First-principles data

| Compound | Space group | System | Theory | Remark | Result | lab value |
|---|---|---|---|---|---|---|
| rhombohedral InLaSeTe | No. 160 | - | HSE | - | volume per atom 34.8 A^3/atom | - |
| tetragonal manganese monotelluride | No. 136 | - | rMS-RPBEl | not the ground state | highest spin magnetic moment among all atomic sites 4.474 μ_B | MnTe (NiAs type, P63/mmc): ordered moment = 5 μB (for Mn) |
| tetragonal Ca3GeO5 | No. 140 | - | rigid-ion Morse (force field) | - | modulus of rigidity (Hill average) 47.29 GPa; Hill-averaged Young's modulus 119.6 GPa; stiffness matrix element C11 133.6 GPa; stiffness matrix element C12 48.43 GPa; stiffness matrix element C13 62.88 GPa; stiffness matrix element C33 149.6 GPa | - |
| monoclinic C2HgN2Se2 | No. 14 | -3% [010] uniaxial strain, lateral dimensions fixed | HSEsol | - | calculated bandgap energy 3.10 eV | - |
| Ca4In4AsP3 | Pm | - | GGA-PBEsol | - | E_form -0.68 eV atom⁻¹ | - |
| trigonal Hg5CdS2Te4 | No. 156 | - | PET-OMat-S (machine-learned potential) | - | modulus of rigidity (Hill average) 13.21 GPa; Hill-averaged Young's modulus 35.33 GPa; stiffness matrix element C11 57.42 GPa; stiffness matrix element C12 26.10 GPa; stiffness matrix element C13 23.73 GPa; stiffness matrix element C33 63.25 GPa | - |
| InTi4NiSe8 | F-43m | - | PET-OMat-S (machine-learned potential) | - | volume per atom 22.0 A^3/atom | - |
| rhombohedral AlInSb2 | No. 160 | - | r²SCAN | - | volume per atom 32.3 A^3/atom | - |
| monoclinic Ti2Br3ClI2 | No. 6 | [001]–[010] shear strain: +1.5% | HSE06+D3 | - | average nearest-neighbor distance 2.539 Å; d_min(I–first shell) 2.715 Å; longest I–neighbour distance in the first coordination sphere 2.827 Å | - |
| NdRh6Ge4 | P-6m2 | at 16 GPa | r²SCAN | - | volume per atom 14.6 A^3/atom | - |
| tetragonal NiCo2Lu | No. 123 | - | r²SCAN | doubtful: it relaxed to a cell whose proportions differ from the given one's by over 8% | E_form -0.07 eV atom⁻¹ | - |
| tetragonal CdPb3S4 | No. 123 | - | r²SCAN | - | hole effective mass mh* harmonically averaged over directions 0.133 m_0 | - |
| β-InSe | P63/mmc | +1% uniaxial strain along [0001] | PET-MAD-S 1.6+D3(BJ) (machine-learned potential) | without LO-TO splitting | highest Γ-point phonon frequency 233 cm^-1 | unstrained InSe (P63/mmc): highest zone-centre phonon = 227 cm⁻¹ (micro-Raman at room temperature) |
| monoclinic Ni3Au7 | No. 12 | - | N12 | - | E_form 0.06 eV atom⁻¹ | - |
| orthorhombic Ca3BaS4 | No. 65 | Cmmm ordering | HSE | - | calculated bandgap energy 3.21 eV | - |
| HfSiO4 | Cmmm | +2.4% biaxial strain in the (010) plane | LDA | - | CBM effective mass 0.48 m_0 | - |
| hexagonal Zr3CN2 | No. 194 | - | GGA-PBEsol | - | electronic DOS in a window of about ±0.4 eV centered on the Fermi energy 0.259 states/eV per atom; energy difference ΔE with respect to the P-6m2 ordered configuration -4.220 meV/atom | - |
| monoclinic digallium tetrabromide | No. 12 | - | LDA | - | volume per atom 28.8 A^3/atom | - |
| orthorhombic MoCa2SrN4 | No. 31 | P = 2 GPa | GGA-PBEsol | - | CBM effective mass 0.87 m_0 | - |
| Pb2LaNbO6 | C2/m | - | MACE-MPA-0 (machine-learned potential) | - | volume per atom 15.9 A^3/atom | - |
| Y3Ni4Zn2 | C2/m | on the lattice of Sc3Ni4Zn2 | AM05 | - | electronic DOS in a window of about ±0.2 eV centered on the Fermi energy 0.489 states/eV per atom | - |
| trigonal NiCuRb2Cl6 | No. 164 | ε_biax = -1% in the (0001) plane | GGA-PBEsol | - | net magnetic moment μ 0.20 μB/atom | - |
| trigonal Al2Ni3LiHf2 | No. 156 | - | r²SCAN | - | volume per atom 14.5 A^3/atom | - |
| orthorhombic Cd8SeTe7 | No. 42 | - | CAM-B3LYP | - | calculated direct band gap 3.781 eV | - |